compound  space group  case  method  V/N [A^3/atom]  observed
chromium tetraboride (CrB4)  Immm  -1.6% biaxial strain in the (001) plane  r2SCAN+rVV10  7.1  unstrained CrB4 (Immm): volume = 7.48 Å³/atom (293 K, diffraction)
Pd2Tl3  P-3m1  -  rMS-RPBEl  22.1  -
chalcopyrite zinc tin nitride  I-42d  -  PET-OMat-S+D3(BJ) (machine-learned potential)  13.6  -
Nb3Bi  Pm-3n  -  PET-OMAD-S (machine-learned potential)  18.7  -